formula; space group; functional; volume [Å3/atom]; experimental value
PbSnS2 (lead tin sulfide); Pmc21, #26; MACE-MPA-0 (machine-learned potential); 26.8; -
Sb4SeS3I4; Pm, #6; PET-MAD-S 1.6+D3(BJ) (machine-learned potential); 30.5; -
InAlAs2 (indium aluminum arsenide); P-3m1, #164; PBEsol; 20.5; -
spinel CdIn2O4; Fd-3m; MACE-MPA-0 (machine-learned potential); 14.5; volume 13.75 Å³/atom (diffraction)
Pd3Pt2NiGe3 (palladium platinum nickel germanide); Pm, #6; r²SCAN; 14.7; -
Cd2TeSe; P-4m2; PBEsol; 31.1; -
zinc-blende ZnO; -; PBEsol; 11.8; ZnO (P63mc): volume 11.90 Å³/atom (298 K, diffraction)
CaPbS2 (calcium lead sulfide); R-3m, #166; PBEsol; 24.2; -
ZrPtSi2 (zirconium platinum silicide); Pmn21, #31; PBE; 16.0; -
Ca3Ag3AsP2; P-62c; PBEsol; 19.6; -
CsRbIn2Br3F3; R3m; PET-MAD-S 1.6 (machine-learned potential); 28.0; -
Pb2CGe; R3m, #160; PET-MAD-S 1.6 (machine-learned potential); 25.3; -